Calculations on Bi2Cs3Br9 perovskite with GGA-PBE yield a volume of 42 Å³ per atom. As measured, Bi2Cs3Br9 (P-3m1) has a volume of 38.79 Å³/atom (diffraction).

With PBE+U, we obtain for TiSc2SiO7 (Cm) a volume of 13 Å³ per atom.

With GGA-PBE, we obtain for Co3Mn3As2P (P-6) a volume of 12 Å³ per atom.

With PET-OMat-S (machine-learned potential), we obtain for Au2Ti (I4/mmm) a volume of 17 Å³ per atom. Experiment gives Au2Ti (I4/mmm) a volume of 16.74 Å³/atom (diffraction).